DFT results

Crystal & Symmetry & Case & Theory & Remark & Result \\
\hline
CrRh$_2$Ir$_4$ & No. 162 & - & DFT (r2SCAN) & - & largest atom-resolved magnetic moment 2.24 μ_B; magnetic polarization J 0.00 T; magnitude of the spin polarisation of the Fermi-level density of states 0.00 %; energy by which FM order is favored over the best competing order -17 meV per magnetic atom \\
Ti$_3$Al$_7$ & No. 12 & - & DFT (PBEsol) & - & ρ$_{calc}$ 3.56 g/cc; E$_{hull}$ (compound itself excluded from the hull) 27 meV per atom; DOS at the Fermi level 0.49 per eV per atom \\
MnFeCo$_2$ & No. 225 & - & DFT (r2SCAN) & - & √⟨v_F²⟩ 3.24 10⁵ m/s; unscreened plasma frequency along a 3.20 eV; ω$_p$ (E ∥ b) 3.20 eV; c-axis plasma frequency 3.20 eV \\
La$_2$PbBi & No. 166 & - & r²SCAN+rVV10 & - & net spin moment 0.00 μB/atom \\
BaAu$_2$SnS$_4$ & No. 23 & elements: metals & DFT (r2SCAN) & - & formation energy of the most stable exchange antisite pair 1.59 eV \\
CaY$_2$MgAl$_2$Hf$_2$O$_{12}$ & No. 122 & - & an estimate of Ce³⁺'s light (r²SCAN+U ΔSCF and a learned potential's force constants, scaled to measurement) & - & estimated E$_{em}$ (Ce³⁺, 5d→4f) 2.93 eV \\
Ag14RhI3F12 & C2/m & - & hybrid DFT (HSE06) & - & calculated E$_g$ 0.42 eV \\
(115)-oriented RhPt$_5$Cu$_2$Al$_2$ surface & No. 38 & - & DFT (r2SCAN) & - & E$_{surf}$ 1.75 J m-2 \\
SrAg$_2$V$_4$O$_{12}$ & No. 125 & - & DFT (r2SCAN) & - & ρ$_{calc}$ 4.20 g/cc; E$_{hull}$ (compound itself excluded from the hull) -18 meV per atom; atomization energy per atom 5.51 eV atom⁻¹ \\
BaTiSb2 & I-42d & (301) surface & r²SCAN+rVV10 & may be polar & E$_{surf}$ 0.47 J m-2 \\
HgAl2SiAs4 & I212121 & - & r²SCAN+rVV10 & - & E$_b$ (hydrogenic donor) 7.1 meV; effective Bohr radius of a hydrogenic donor 72.5 angstrom; static dielectric constant for point-charge screening 14.0 \\
(001)-oriented YPa$_3$N$_4$ surface & No. 129 & - & DFT (r2SCAN) & - & E$_{surf}$ 1.26 J m-2 \\
(11-20)-oriented Ni$_3$Ga$_2$Al surface & No. 164 & spin polarization neglected & DFT (r2SCAN) & - & workfunction 4.85 eV \\
SmP3O9 & C2221 & - & r²SCAN+rVV10 & - & atomic volume 13.0 Å³ per atom \\
TlO(OH) & No. 36 & - & r²SCAN+rVV10 & - & ρ$_{calc}$ 8.08 g/cc; E$_{hull}$ (compound itself excluded from the hull) 30 meV per atom; atomization energy per atom 3.51 eV atom⁻¹ \\
ScRhGe & No. 189 & - & DFT (r2SCAN) & - & shear modulus G 79 GPa; Young's modulus 202 GPa \\
Ca3CdSe4 & Pm-3m & - & r²SCAN+rVV10 & - & atomic volume 25.0 Å³ per atom \\
CdTi$_4$(AsO$_4$)$_6$ & No. 2 & - & DFT (r2SCAN) & - & shear modulus G 43 GPa; Young's modulus 102 GPa \\
LiMgMn$_2$Te$_4$ & No. 82 & - & the study of a magnetic slab (r²SCAN) & - & excess magnetic moment of the highest-moment element at the surface relative to the bulk 0.13 μ_B \\
HfTa$_2$ZnC$_2$ & No. 194 & - & DFT (r2SCAN) & - & bulk modulus 197 GPa \\
Co2TiSi & Fm-3m & (211) surface & DFT (r2SCAN) & - & E$_{surf}$ 2.79 J m-2 \\
MgHf6N3S6 & P-31m & - & DFT (r2SCAN) & - & bulk modulus 95 GPa \\
MgHfN$_2$ & No. 141 & - & hybrid DFT (HSE06) & - & calculated E$_g$ 1.79 eV \\
BaLaPt$_2$Si$_6$ & No. 99 & - & DFT (r2SCAN) & - & shear modulus G 63 GPa; Young's modulus 159 GPa \\